Comparing methods with experiment: band gap

AuIn2 (Fm-3m). Calculations give 0.00 eV with LDA, 0.00 eV with GGA-PBE, 0.00 eV with GGA-PBEsol, 0.00 eV with PBE+SOC and 0.00 eV with HSE. Measurements give 0 eV (a metal, no gap).

NaCl-type ThP. Calculations give 0.00 eV with GGA-PBEsol, 0.00 eV with r²SCAN, 0.00 eV with GGA-PBE and 0.00 eV with r2SCAN+rVV10. Measurements give 0 eV (rocksalt, metallic, no gap).

UTl3 (Pm-3m). Calculations give 0.00 eV with r2SCAN-L, 0.00 eV with r²SCAN, 0.00 eV with PBEsol+U, 0.00 eV with GGA-PBEsol and 0.00 eV with r2SCAN+SOC. Experiment gives 0 eV (AuCu3 type, metallic, no gap).

EuMn2P2 (P-3m1). Calculations give 0.00 eV with r²SCAN and 0.10 eV with HSE. In the lab it is 0.68 eV (trigonal CaAl2Si2-type, single crystal, 300 K, FTIR transmission).

CeRhAl4Si2 (P4/mmm). Calculations give 0.00 eV with r²SCAN and 0.00 eV with GGA-PBE. In the lab it is 0 eV (a metal, no gap).

forsterite (Mg2SiO4) (Pnma). Calculations give 7.19 eV with mBJ, 4.59 eV with LDA, 4.66 eV with GGA-PBE, 7.44 eV with PBE0 and 6.70 eV with HSE. In the lab it is 8.8 eV (forsterite, olivine, approximate).

Mo3Te3I (R-3). Calculations give 0.00 eV with r²SCAN, 0.00 eV with HSE and 0.00 eV with r2SCAN+D4. Experiment gives 0 eV (a metal, no gap).

Cr2S3 (R-3). Calculations give 0.77 eV with r²SCAN, 0.24 eV with GGA-PBE, 1.27 eV with HSE, 0.25 eV with GGA-PBEsol and 0.00 eV with LDA. Experiment gives 0.98 eV (powder, UV-Vis absorption).

Sr2ZnO2Cl2 (I4/mmm). Calculations give 1.63 eV with LDA, 4.21 eV with HISS, 3.36 eV with HSE, 2.35 eV with r²SCAN and 2.04 eV with r2SCAN-L. Measurements give 3.66 eV (powder, 295 K, diffuse reflectance).

SiC (F-43m). Calculations give 2.22 eV with HSE, 1.69 eV with r2SCAN+rVV10 and 2.61 eV with dielectric-dependent hybrid r2SCAN. In the lab it is 2.4 eV (3C, 300 K), 2.2 eV (3C, bulk) and 2.3 eV (3C, indirect).

KYGeS4 (P21). Calculations give 3.46 eV with HSE, 4.29 eV with an optimally tuned hybrid with spin-orbit coupling, 4.26 eV with GLLB-SC, 2.87 eV with r²SCAN and 4.19 eV with GW (G0W0@r2SCAN). In the lab it is 3.15 eV.

Th7Ni3 (P63mc). Calculations give 0.00 eV with r²SCAN and 0.00 eV with GGA-PBE. Experiment gives 0 eV (D10_2, Fe3Th7 type, a metal, no gap).

chalcopyrite AgAlS2 (I-42d). Calculations give 3.01 eV with GW (G0W0@PBEsol), 3.43 eV with GW (G0W0@r2SCAN), 1.88 eV with GGA-PBE, 1.80 eV with LDA and 2.50 eV with r²SCAN. Measurements give 3.13 eV (chalcopyrite) and 3.19 eV (the energy of the direct band-edge exciton, at 300 K, by thermoreflectance spectroscopy, on a single crystal).

BaTiS3 (P63/mmc). Calculations give 0.16 eV with HSE03, 0.00 eV with GGA-PBE, 0.00 eV with GGA-PBEsol, 0.00 eV with r2SCAN+D3(BJ)-ATM and 0.00 eV with LDA. In the lab it is 0.27 eV (lowest infrared absorption edge) and 0.35 eV (lowest absorption edge in polarised infrared transmission).

zinc-blende AlSb. Calculations give 1.16 eV with LDA, 1.50 eV with r²SCAN, 1.58 eV with GW (G0W0@LDA), 2.43 eV with PBE0 and 1.23 eV with GGA-PBE. Measurements give 1.68 eV (27 K).

TaSb2 (C2/m). Calculations give 0.00 eV with GGA-PBEsol, 0.00 eV with WC, 0.00 eV with optB86b-vdW, 0.00 eV with GGA-PBE and 0.00 eV with LDA. Experiment gives 0 eV (a metal, no gap).